* ordered Mg₀.₈Zn₀.₂O(110) surface (I4/m), 18.9 Å thick film: PBEsol conduction band minimum below the vacuum level 2.26 eV
* scandium magnesium zinc oxide Sc₄MgZnO₈ (F4̄3m): HSE06 theoretical band-gap energy 5.44 eV
* ordered Si₀.₂₅Ge₀.₇₅ (P4̄m2): GFN1-xTB (tight binding) cell volume per atom 23.7 A^3/atom
* zirconium oxide ZrO₂, (100) thin film, approximately 9 Å thick, with Hf on the outermost Zr sites: WC ionization potential 5.10 eV
* hcp Ir (P63/mmc), (11-20) surface, 8.3 Å film: revPBE WF 4.87 eV; vs measured: Ir (Fm-3m): work function 5.27 eV (thermionic)
* stannite-type Cu₂S₄SnZn, neutral S self-interstitial, vs. pure elements, 32 atoms/cell: PBEsol ΔE_f 1.98 eV
* B₂NP(112̄0) surface (P3m1), 8.6 Å thick film: PET-OMat-S (machine-learned potential) E_surf -0.11 J/m^2
* Bi8Te5Se (P2/m): GFN1-xTB (tight binding) VRH shear modulus G 30.71 GPa, E_VRH 80.63 GPa, highest Gamma-point phonon wavenumber of the calculated cell 180.4 cm^-1, E_mix (ref. Bi₄Te₃ and Bi₄Se₃, both R3̄m) 3.699 meV/atom, ν_H 0.313, aggregate compressional wave velocity V_P 3.493 km s⁻¹
* Ge₃SSeTe(010) surface (Cm), 10.0 Å thick film: PBE average nearest-neighbor distance 2.542 Å, slab thickness between the outermost nuclei 8.412 Å, smallest interatomic separation 2.288 Å
* intermetallic Au₃Ag₃Sn₂ (Amm2), neutral Au vacancy (site 1 of 2), vs. pure elements, 32 atoms/cell: PBE+D3 (remark: doubtful: it includes the strain energy of another functional's geometry) ΔE_f 0.55 eV
* scandium gallium aluminum oxide ScGa₂AlO₆ (Cm), neutral O vacancy (next to 1 Ga), 30-atom supercell: PBE largest displacement magnitude among host-lattice atoms 0.476 Å
* Fe (Fm3̄m): PET-OMat-S (machine-learned potential) bulk elastic modulus 108 GPa; vs measured: Fe (Im-3m): bulk modulus 170 GPa (293 K)
* tantalum vanadium nitride TaVN₂ (P6̄m2): SevenNet-0 (machine-learned potential) C44 37.79 GPa
* ordered Ga₀.₅Al₀.₅N (P3m1), Si substitutional on Al (site 3 of 3), 16.7% Si doping: r2SCAN (remark: doubtful) total spin moment per cell 0.433 Bohr magnetons, highest spin moment of any atom 0.109 Bohr magnetons
* zinc cadmium gallium oxide ZnCdGa₄O₈ (F4̄3m): PBEsol polycrystalline shear wave velocity 3.195 km s⁻¹, elastic Debye temperature θ_D 480.5 K
* Mo (Im-3m), (110) surface, 6.7 Å film: PBE average nearest-neighbor distance 2.670 Å, slab thickness between the outermost nuclei 4.304 Å, smallest interatomic separation 2.670 Å
* 2H-SSeW (P6₃mc), Sb substitutional on Se, on 1 of 8 sublattice sites: HSE06 theoretical width of the largest electronic gap close to E_F 1.062 eV, theoretical E_LUMO − E_HOMO 0.000 eV; vs measured: SSeW (P3m1): optical gap 1.84 eV (film, 1 layer, photoluminescence band centre)
* calcium copper phosphide CaCuP (P6₃/mmc), (112̄0) face, 8.1 Å thick film: PBE ionization potential 3.67 eV
* chromium silicide CrSi (P2₁3): r2SCAN (remark: doubtful: it includes the strain energy of another functional's geometry) ΔE_f -0.10 eV/atom; vs measured: formation enthalpy -15 kcal/mol (298 K)
* Bi₂GeTe₄ (R3̄m): rev-vdW-DF2 cell volume per atom 32.5 A^3/atom; vs measured: volume 29.61 Å³/atom (diffraction)
* rock-salt NTi (Fm3̄m): PBE cell volume per atom 9.6 A^3/atom; vs measured: volume 9.49 Å³/atom (diffraction)
* ordered Hf₀.₅Zr₀.₅O₂(001) surface (P2₁), 10.6 Å thick film: HSE06@PBE conduction band minimum below the vacuum level 1.34 eV
* titanium vanadium oxide Ti₃VO₈ (Cm): r2SCAN highest spin moment of any atom 0.979 Bohr magnetons
* B3 OZn(110) surface, 11.3 Å thick film: PBE0@PBE theoretical minimum direct band gap 3.439 eV; vs measured: bulk OZn (zinc blende, F-43m): band gap 3.27 eV
* ordered AlP₀.₆As₀.₄(100) surface (Imm2), 5.9 Å thick film: PBE+D3(BJ) conduction band minimum below the vacuum level 5.04 eV
* Ge₆SiSn₅ (P3m1): PBEsol VRH shear modulus G 30.72 GPa, E_VRH 77.65 GPa, C11 99.39 GPa, C12 36.57 GPa, C13 28.10 GPa
* MoNi3 (Pmmn), (100) surface, 8.5 Å film: PBE DOS within ~0.2 eV of E_F 0.955 states/eV per atom
* intermetallic CoAl, (100) thin film, ~8 Å thick, indexed on the ordered crystal's axes: LDA magnetic moment per atom 0.24 μB/atom
* yttrium scandium gallium nitride YSc₄GaN₆ (P2/m), Si substitutional on N (site 2 of 4), on 1 of 12 sublattice sites: PBEsol substitution energy E_sub 4.82 eV
* ordered SnS₀.₅Se₁.₅ (P2₁/m), two-dimensional (2D) nanosheet, 1 layer thick: PBEsol+D3(BJ) (remark: doubtful: it includes the strain energy of another functional's geometry) ΔE_f -0.28 eV/atom
* Ge₂SbTa(112̄0) surface (R3m), 3.7 Å thick film: r2SCAN (remark: doubtful: it includes the strain energy of another functional's geometry) E_surf 0.73 J/m^2
* MnFe2Co (P4mm): PBEsol DOS within ~0.2 eV of E_F 0.760 states/eV per atom, mean Fermi velocity ⟨v_F⟩ 2.371 10⁵ m/s, electron spin polarization in an energy window around E_F 49.97 %, highest spin moment of any atom 2.572 Bohr magnetons